First-principles data

DFT-HSE06 gives LiTlSSe in I212121 a calculated widest DOS gap near the Fermi level EF of 1.926 eV and a calculated E_LUMO − E_HOMO of 1.926 eV.
DFT-HSE06 gives a neutral aluminum vacancy (VAl) (site 2 of 2) in orthorhombic Al4Mg2O18Si5 in Cccm, no. 66 (calculated in a cell of 58 atoms) a calculated widest DOS gap near the Fermi level EF of 3.369 eV, a calculated E_LUMO − E_HOMO of 1.329 eV, a net spin magnetisation per cell of 3 Bohr magnetons and a largest local magnetic moment (spin contribution) of 0.731 Bohr magnetons.
DFT-r2SCAN gives a thallium-for-cadmium substitution (TlCd) in tetragonal CdHg2MgS4 in I-42m, no. 121 (1 of 8 replaced) (remark: doubtful: the moment doesn't fit the electron count, so bands are partly filled on this k-mesh) a calculated widest DOS gap near the Fermi level EF of 0.836 eV and a calculated E_LUMO − E_HOMO of 0.000 eV.
DFT-HSE06 predicts that monoclinic AgCrS4Ti in P2/m, no. 10 has a calculated widest DOS gap near the Fermi level EF of 0.897 eV, a calculated E_LUMO − E_HOMO of 0.897 eV and a largest local magnetic moment (spin contribution) of 2.921 Bohr magnetons.
AM05 predicts that a carbon-for-arsenic substitution (CAs) (site 5 of 8) in rhombohedral Al3As8Ga3In2 in R3m, no. 160 (x_C = 4.17%) (remark: doubtful) has a calculated widest DOS gap near the Fermi level EF of 0.333 eV.
DFT-HSE06 gives neutral zinc on the calcium site (ZnCa) in triclinic As3CaSrZn2 in P-1, no. 2 (calculated in a cell of 28 atoms) a calculated widest DOS gap near the Fermi level EF of 0.836 eV and a calculated E_LUMO − E_HOMO of 0.836 eV.
evGW0@r²SCAN gives stannite-type CZTS a calculated widest DOS gap near the Fermi level EF of 0.564 eV and a calculated E_LUMO − E_HOMO of 0.564 eV.
r²SCAN+D3(BJ) predicts that Zn3S2Te in Imm2 has a calculated widest DOS gap near the Fermi level EF of 1.749 eV and a calculated E_LUMO − E_HOMO of 1.749 eV.
DFT-HSE06 predicts that a phosphorus-for-selenium substitution (PSe) in tetragonal AgGaSe4Zn2 in I-42m, no. 121 (1 of 16 replaced) has a calculated widest DOS gap near the Fermi level EF of 1.635 eV and a calculated E_LUMO − E_HOMO of 0.000 eV.
PBEsol+D3(BJ) gives a neutral Ag vacancy in CaAgF4 in C2/c (24-atom cell) a calculated widest DOS gap near the Fermi level EF of 4.469 eV and a calculated E_LUMO − E_HOMO of 0.000 eV.
DFT-HSE06 gives a selenium-for-chlorine substitution (SeCl) (site 2 of 3) in monoclinic AgCl5Na4 in C2/m, no. 12 (1 of 15 replaced) a calculated widest DOS gap near the Fermi level EF of 2.236 eV, a calculated E_LUMO − E_HOMO of 1.614 eV, a net spin magnetisation per cell of 1 Bohr magnetons and a largest local magnetic moment (spin contribution) of 0.516 Bohr magnetons.
When undoped SrTiO3 (I4/mcm) is measured, the band gap is 3.2 eV (single crystal, 4.2 K, spectroscopic ellipsometry). DFT-HSE06 gives a calcium-for-strontium substitution (CaSr) in tetragonal strontium titanate (1 of 8 replaced) a calculated widest DOS gap near the Fermi level EF of 3.459 eV and a calculated E_LUMO − E_HOMO of 3.459 eV.
WC predicts that Si2N2O in Cmc21 has a calculated widest DOS gap near the Fermi level EF of 5.039 eV and a calculated E_LUMO − E_HOMO of 5.039 eV.
DFT-HSE06 gives tetragonal HgSe2Zn in P-4m2, no. 115 a calculated widest DOS gap near the Fermi level EF of 0.855 eV and a calculated E_LUMO − E_HOMO of 0.855 eV.
DFT-r2SCAN gives a selenium-for-phosphorus substitution (SeP) (site 2 of 5) in monoclinic Al4InP5 in Cm, no. 8 (x_Se = 6.67%) a calculated widest DOS gap near the Fermi level EF of 1.861 eV and a calculated E_LUMO − E_HOMO of 0.000 eV.
HISS predicts that monoclinic Cu2S2SiTe2Zn in C2, no. 5 has a calculated widest DOS gap near the Fermi level EF of 2.228 eV and a calculated E_LUMO − E_HOMO of 2.228 eV.
In experiments on undoped GaAs0.25Sb0.75 (alloy, F-43m), the band gap is 0.68 eV (polycrystal, 300 K, optical). evGW0@r²SCAN gives an aluminum-for-gallium substitution (AlGa) (site 2 of 6) in monoclinic AsGa4Sb3 in Cm, no. 8 (x_Al = 6.25%) a calculated widest DOS gap near the Fermi level EF of 0.726 eV and a calculated E_LUMO − E_HOMO of 0.726 eV.
PBE0-1/3 gives a neutral oxygen self-interstitial (O_{i}) in tetragonal BiF2O2Y in P-4m2, no. 115 (calculated in a cell of 24 atoms) a calculated widest DOS gap near the Fermi level EF of 4.706 eV and a calculated E_LUMO − E_HOMO of 4.706 eV.
vdW-DF-cx predicts that a neutral tellurium vacancy (VTe) (site 1 of 3) in monoclinic Hf5Se7Te3 in Cm, no. 8 (calculated in a cell of 30 atoms) has a calculated widest DOS gap near the Fermi level EF of 0.517 eV and a calculated E_LUMO − E_HOMO of 0.000 eV.
N12-SX predicts that Cd6SSe2Te3 in P-4m2 has a calculated widest DOS gap near the Fermi level EF of 1.348 eV and a calculated E_LUMO − E_HOMO of 1.348 eV.
DFT-HSE06 gives a tellurium-for-silver substitution (TeAg) in cubic AgBC4N4 (silver tetracyanoborate) in P-43m, no. 215 (1 of 4 replaced) a calculated widest DOS gap near the Fermi level EF of 2.064 eV, a calculated E_LUMO − E_HOMO of 1.788 eV, a net spin magnetisation per cell of 1 Bohr magnetons and a largest local magnetic moment (spin contribution) of 0.305 Bohr magnetons.
HISS gives K2NiBr5 in I4mm (remark: doubtful) a calculated widest DOS gap near the Fermi level EF of 1.716 eV.
B1WC predicts that a copper-for-mercury substitution (CuHg) in orthorhombic CsHgLiSe2 in Cmme, no. 67 (1 of 6 replaced) has a calculated widest DOS gap near the Fermi level EF of 2.149 eV, a net spin magnetisation per cell of 1 Bohr magnetons and a largest local magnetic moment (spin contribution) of 0.209 Bohr magnetons.
DFT-PBEsol gives a chlorine-for-fluorine substitution (ClF) in alpha-cristobalite beryllium fluoride (1 of 16 replaced) a calculated widest DOS gap near the Fermi level EF of 6.553 eV and a calculated E_LUMO − E_HOMO of 6.553 eV.